{"formula": "WNbS₄", "sg": "Cm", "case": "ε_biax = +1% in the (100) plane", "xc": "r²SCAN+D3(BJ)", "longest distance from S to its first shell of neighbours [Å]": 2.483, "strain normal to the (100) plane [%]": -0.285}
{"formula": "wurtzite InN", "sg": "P63mc", "case": "-0.75% biaxial strain in the (0001) plane", "xc": "LAK", "volume [Å³ per atom]": 16.1, "lab value": "unstrained InN (P63mc): volume 15.39 Å³/atom (diffraction)"}
{"formula": "cubic BaSnO3", "sg": "Pm-3m", "case": "started as R3m", "xc": "GGA-PBEsol", "volume [Å³ per atom]": 14.1, "lab value": "volume 13.87 Å³/atom (diffraction)"}
{"formula": "TiVO4", "sg": "Pc", "xc": "LDA", "net moment [μB per atom]": 0.16}